Calculated properties

| formula | space group | system | lab value | theory | remark | result |
|---|---|---|---|---|---|---|
| Nb6CoCu | Pm-3 | - | - | DFT (PBEsol) | - | D_calc 8.837 g/cm³; mean nearest-neighbour (NN) spacing 2.566 Å; length of lattice vector a 5.037 Å; mean Nb-site bond distance (CN = 14) 2.927 Å |
| CdZrBi₂ | No. 166 | - | - | DFT (PBEsol) | - | D_calc 9.478 g/cm³; mean nearest-neighbour (NN) spacing 3.196 Å; length of lattice vector a 3.315 Å; lattice parameter c 34.33 Å; mean Zr-site bond distance (CN = 6) 3.157 Å |
| Fe5NiSnGe | Amm2 | - | - | DFT (PBE) | - | D_calc 8.499 g/cm³; mean nearest-neighbour (NN) spacing 2.521 Å; length of lattice vector a 4.259 Å; b-axis length 5.237 Å; lattice parameter c 9.272 Å; mean Fe-site bond distance (CN = 12) 2.629 Å |
| Li₂Al | No. 63 | - | - | DFT (PBE) | - | D_calc 1.377 g/cm³; mean nearest-neighbour (NN) spacing 2.706 Å; length of lattice vector a 4.600 Å; b-axis length 9.611 Å; lattice parameter c 4.458 Å; mean Al-site bond distance (CN = 14) 2.949 Å |
| In₄TeSeS₂ | No. 156 | - | - | PBE+D3(BJ) | doubtful | D_calc 5.173 g/cm³ |
| Cu | Fm-3m | +0.8% uniaxial strain along [110] | unstrained Cu (fcc, Fm-3m): density = 8.95 g/cm³ (293 K) | DFT (PBEsol) | - | D_calc 9.314 g/cm³; mean nearest-neighbour (NN) spacing 2.517 Å; shortest Cu–X distance (X in the first shell) 2.517 Å; longest Cu bond length in the first coordination shell 2.539 Å; mean lateral strain ε_lat -0.272 % |
| body-centered tetragonal ZnO | - | - | ZnO (P63mc): density = 5.61 g/cm³ (bulk) | DFT (LDA) | - | D_calc 5.686 g/cm³; mean nearest-neighbour (NN) spacing 1.914 Å; length of lattice vector a 5.440 Å; lattice parameter c 3.211 Å; min. NN distance for Zn 1.914 Å |
| HfSiCSn | No. 25 | - | - | DFT (PBEsol) | - | D_calc 7.827 g/cm³; mean nearest-neighbour (NN) spacing 2.163 Å; length of lattice vector a 3.025 Å; b-axis length 3.199 Å; lattice parameter c 7.395 Å; mean Hf-site bond distance (CN = 2) 2.783 Å |
| MgSn₂O₃ | No. 156 | - | - | DFT (PBE) | - | D_calc 4.706 g/cm³; mean nearest-neighbour (NN) spacing 2.122 Å; length of lattice vector a 3.381 Å; lattice parameter c 22.08 Å; mean Sn-site bond distance (CN = 4) 2.484 Å |
| CoNi₃Ag₂Sn₂ | No. 6 | - | - | DFT (PBE) | - | D_calc 9.463 g/cm³; mean nearest-neighbour (NN) spacing 2.637 Å; length of lattice vector a 4.690 Å; b-axis length 4.429 Å; lattice parameter c 5.814 Å; β (conventional cell) 90.11 ° |
| stishovite (SiO₂) | No. 136 | - | density = 4.28 g/cm³ (stishovite, ambient conditions), a = 4.179, c = 2.665 Å (powder) | DFT (LDA) | - | D_calc 4.308 g/cm³; mean nearest-neighbour (NN) spacing 1.760 Å; length of lattice vector a 4.163 Å; lattice parameter c 2.673 Å; mean Si-site bond distance (CN = 6) 1.773 Å |
| ordered Hf₀.₇₅Zr₀.₂₅N | No. 221 | - | - | DFT (r2SCAN) | - | D_calc 12.19 g/cm³; mean nearest-neighbour (NN) spacing 2.265 Å; length of lattice vector a 4.531 Å; mean Zr-site bond distance (CN = 6) 2.265 Å |
| hexagonal close-packed Pt | - | - | Pt (cubic, Fm-3m): density = 21450 kg/m³, or 21.45 g/cm³ (293 K) | DFT (PBEsol) | - | D_calc 21.43 g/cm³; mean nearest-neighbour (NN) spacing 2.728 Å; length of lattice vector a 2.728 Å; lattice parameter c 4.692 Å; min. NN distance for Pt 2.728 Å |
| In₂B₅AlN₈ | No. 156 | - | - | DFT (PBE) | - | D_calc 5.027 g/cm³; mean nearest-neighbour (NN) spacing 1.650 Å; length of lattice vector a 2.863 Å; lattice parameter c 19.67 Å; mean B-site bond distance (CN = 4) 1.683 Å |
| PtCoNi₂B₂ | No. 42 | - | - | DFT (PBE) | - | D_calc 11.16 g/cm³; mean nearest-neighbour (NN) spacing 2.169 Å; length of lattice vector a 4.419 Å; b-axis length 7.238 Å; lattice parameter c 7.312 Å; mean Pt-site bond distance (CN = 15) 2.564 Å |
| Hg₃P₂ | No. 224 | - | - | DFT (PBE) | - | D_calc 8.529 g/cm³; mean nearest-neighbour (NN) spacing 2.758 Å; length of lattice vector a 6.370 Å; mean P-site bond distance (CN = 6) 2.758 Å |
| wurtzite AlN | No. 186 | - | density = 3.3 g/cm³ (ceramic, AlN > 97%), a = 3.11, c = 4.98 Å (bulk) | DFT (r2SCAN) | - | D_calc 3.271 g/cm³; mean nearest-neighbour (NN) spacing 1.888 Å; length of lattice vector a 3.107 Å; lattice parameter c 4.978 Å; mean Al-site bond distance (CN = 4) 1.891 Å |
| GeO₂ | No. 92 | - | a = 4.99, c = 7.06 Å (α-cristobalite type); GeO2 (rutile structure, P42/mnm): density = 6.279 g/cm³ (298 K) | DFT (LDA) | - | D_calc 4.200 g/cm³; mean nearest-neighbour (NN) spacing 1.741 Å; length of lattice vector a 4.842 Å; lattice parameter c 7.059 Å; mean Ge-site bond distance (CN = 4) 1.742 Å |
| ordered Ge₀.₅Si₀.₅C | No. 122 | - | - | DFT (PBE) | - | D_calc 4.574 g/cm³; mean nearest-neighbour (NN) spacing 1.922 Å; length of lattice vector a 4.492 Å; lattice parameter c 8.977 Å; mean Ge-site bond distance (CN = 4) 1.994 Å |
| VN | No. 186 | pressurized to 9 GPa | VN (face-centred cubic, Fm-3m) at ambient pressure: density = 6.13 g/cm³ | DFT (PBEsol) | - | D_calc 5.380 g/cm³; mean nearest-neighbour (NN) spacing 1.831 Å; min. NN distance for V 1.831 Å |
| Ni₅CoSi₂Ge | No. 38 | - | - | DFT (PBEsol) | - | D_calc 8.140 g/cm³; mean nearest-neighbour (NN) spacing 2.331 Å; length of lattice vector a 2.704 Å; b-axis length 11.21 Å; lattice parameter c 6.481 Å; first-shell ⟨d⟩ at the Ni site 2.496 Å |
| Zr₃C₂N | No. 193 | - | - | DFT (PBEsol) | - | D_calc 6.963 g/cm³; mean nearest-neighbour (NN) spacing 2.301 Å; length of lattice vector a 5.663 Å; lattice parameter c 5.353 Å |
| TaVC2 | P4/mmm | - | - | DFT (PBE) | - | D_calc 10.30 g/cm³; mean nearest-neighbour (NN) spacing 2.169 Å; length of lattice vector a 3.084 Å; lattice parameter c 4.338 Å; mean V-site bond distance (CN = 6) 2.177 Å |
| HfRuN2 | P-3m1 | - | - | DFT (r2SCAN) | - | D_calc 11.56 g/cm³; mean nearest-neighbour (NN) spacing 2.150 Å; length of lattice vector a 3.121 Å; lattice parameter c 10.47 Å; mean Ru-site bond distance (CN = 6) 2.241 Å |